Calculated properties

* chalcopyrite silver gallium selenide: vdW-DF3-opt2 lattice constant a 5.987 Å, lattice constant c 11.169 Å; vs observed: a = 5.988, c = 10.88 Å
* Ba5In4Te4S7 [Imm2, no. 44]: BLYP lattice constant a 4.503 Å, lattice constant b 40.949 Å, lattice constant c 7.664 Å; vs observed: a = 4.376, b = 39.11, c = 7.345 Å (293 K, diffraction, on the paper's own axes)
* rutile cobalt(II) fluoride: HSE06+D3 (remark: D3 may have made this false) lattice constant a 4.680 Å, lattice constant c 3.178 Å; vs observed: a = 4.695, c = 3.177 Å (rutile)
* cobalt(II,III) oxide [Fd-3m, no. 227]: RPBE lattice constant a 8.184 Å; vs observed: a = 8.083 Å (normal spinel, powder XRD)
* HfAu3 [Pmmn, no. 59]: rVV10 lattice constant a 4.890 Å, lattice constant b 6.172 Å, lattice constant c 4.999 Å
* CsSc(SeO3)2 [Pnma, no. 62]: BEEF-vdW lattice constant a 18.035 Å, lattice constant b 5.713 Å, lattice constant c 7.220 Å; vs observed: a = 17.48, b = 5.604, c = 6.992 Å (298 K, diffraction, on the paper's own axes)
* Y5Sn3 [P63/mcm, no. 193]: r2SCAN+rVV10 lattice constant a 8.930 Å, lattice constant c 6.558 Å; vs observed: a = 8.902, c = 6.536 Å (diffraction)
* beta-cadmium tellurite: DFT (PBEsol) lattice constant a 7.379 Å, lattice constant b 14.439 Å, lattice constant c 11.025 Å; vs observed: a = 7.458, b = 14.522, c = 11.046 Å (293 K, diffraction, on the paper's own axes)
* scheelite-type barium molybdate [I41/a, no. 88]: r2SCAN meta-GGA lattice constant a 5.618 Å, lattice constant c 12.759 Å; vs observed: a = 5.58, c = 12.82 Å (tetragonal)
* orthorhombic silver niobate [Pbcm, no. 57]: revTPSS lattice constant a 5.561 Å, lattice constant b 5.623 Å, lattice constant c 15.620 Å; vs observed: a = 5.546, b = 5.603, c = 15.636 Å (292 K, diffraction, on the paper's own axes)
* half-Heusler ZrCoSb: r2SCAN+D3 lattice constant a 6.036 Å; vs observed: a = 6.074 Å (300 K, powder XRD)
* gray As [R-3m]: HSEsol (remark: it relaxed far from the starting structure) lattice constant a 3.544 Å, lattice constant c 14.959 Å; vs observed: a = 3.76, c = 10.548 Å (trigonal)